First-principles data

According to PBEsol, Au1 Ge1 Y1 [P63mc, No. 186] has a formation energy of -0.91 eV per atom.

At the PBE+D3(BJ) level, Ge1 Li1 Zn1 [P63mc, No. 186] shows a D(E) averaged from about 0.2 eV below to about 0.2 eV above E_F of 0.298 states/eV per atom.

At the PBEsol level, C1 Hf1 N1 Nb1 [P3m1, No. 156] shows an a-axis length of 3.103 angstrom, a unit cell dimension c of 5.388 angstrom, a density ρ of 10.99 g/cm^3 and a mean NN distance of 2.221 angstrom.

At the HSE06 level, O4 Si1 Ti1 [I-4m2, No. 119] (uniaxially strained by +2.4% along [110], zero transverse strain) shows a calculated E_g of 3.60 eV.

At the PBEsol level, C [Fd-3m, No. 227] ((001)-plane biaxial strain: -0.8%) shows a total energy per atom referenced to zero strain of 2.793 meV per atom and a mean in-plane stress σ_∥ (positive = tensile) of -9.666 GPa.

According to HSE06, T2-MgAl2C2 (+1.6% (11-20) biaxial strain, out-of-plane dimension fixed) has a calculated E_g of 2.47 eV.

At the HSE06 level, antifluorite Rb2S [Fm-3m, No. 225] shows a calculated E_g of 3.04 eV.

According to PBEsol, AlB2-type TaB2 [P6/mmm] (at 2 GPa) has a bulk resistivity at room temperature of 9.1 μΩ-cm. As measured, TaB2 (P6/mmm) at ambient pressure has a resistivity of 14 μΩ cm (298 K, probably sintered sample).

According to PBEsol, ordered Sc0.25Ga0.25Al0.5N [P4mm, No. 99] has a lowest optical-branch frequency at the BZ center (negative for an imaginary mode) of 149.6 cm^-1.

According to PET-OMAD-S (machine-learned potential), As2 Ca1 Cd2 [P-3m1, No. 164] has a c44 of 26.54 GPa, a Poisson's ratio (Voigt–Reuss–Hill average) of 0.267, a speed of sound (longitudinal, polycrystalline) of 3.986 km/s, a v_t (polycrystal) of 2.246 km/s and a Θ_D (elastic) of 259.8 K.

At the SevenNet-0 (machine-learned potential) level, Al1 In1 N3 Sc1 [P3m1, No. 156] shows a formation energy of -0.86 eV per atom.

At the PBEsol level, hexagonal VB2 shows a density ρ of 5.233 g/cm^3, a mean NN distance of 1.908 angstrom, an a-axis length of 2.983 angstrom, a unit cell dimension c of 2.988 angstrom and a mean distance between the vanadium site and the 12 closest atoms of 2.280 angstrom. In experiments on it, the density is 5.1 g/cm³ (hexagonal, theoretical density) and a = 2.998 Å.

At the PBEsol level, fluorite-type NbH2 [Fm-3m, No. 225] shows a total EPC strength λ of 0.394 and an electron MFP at 300 K of 7.585 nm.

At the PBEsol level, Ta3MoC2 [P3m1] shows a compression modulus of 274 GPa.

According to LDA, Ca1 Ge1 H1 Sc1 [P-6m2, No. 187] has a Θ_D (elastic) of 354.5 K.

According to GW (G0W0 from PBE), wurtzite AlN [P63mc] has a calculated E_g of 5.79 eV. As measured, it has a band gap of 6.2 eV (wurtzite, 300 K, direct).

According to MACE-MPA-0 (machine-learned potential), Au2PdSn [P-6m2] (remark: doubtful: the cell is unstable against strain in DFT) has a c11 of 66.12 GPa, a c12 of 91.82 GPa, a c13 of 71.83 GPa, a c33 of 123.0 GPa and a c44 of 23.47 GPa.

At the PBEsol level, calcite-type AlBO3 [R-3c, No. 167] shows a volume of 7.9 Å³/atom. When AlBO3 (R-3c) is measured, the volume is 7.91 Å³/atom (diffraction).

At the WC level, C3 Ta1 Ti2 [P-3m1, No. 164] shows a D(E) averaged from about 0.2 eV below to about 0.2 eV above E_F of 0.258 states/eV per atom.

At the r²SCAN level, Al2 C1 N1 Nb4 [P-3m1, No. 164] shows a lowest optical-branch frequency at the BZ center (negative for an imaginary mode) of 85.69 cm^-1.

At the PBE0@PBE level, calcite LuBO3 [R-3c] shows a calculated E_g of 7.96 eV.

At the PBEsol level, Ag1 Cu1 Ru1 Ti1 [I-4m2, No. 119] shows a lowest optical-branch frequency at the BZ center (negative for an imaginary mode) of 140.2 cm^-1, a 300 K lattice-scattering resistivity in the basal plane of 35.36 μΩ-cm, a phonon-induced electrical resistivity in the c direction at 300 K of 17.94 μΩ-cm, a total EPC strength λ of 0.179 and an electron MFP at 300 K of 11.32 nm.

At the PW91 level, rock salt NaCl shows a volume of 23.1 Å³/atom. In the lab, NaCl (Fm-3m) shows a volume of 22.43 Å³/atom (298 K, diffraction).

At the PBEsol level, Ta1 W2 [I4/mmm, No. 139] (at the lattice parameters of W2Mo) shows a mean NN distance of 2.709 angstrom and a mean distance between the tantalum site and the 8 closest atoms of 2.742 angstrom.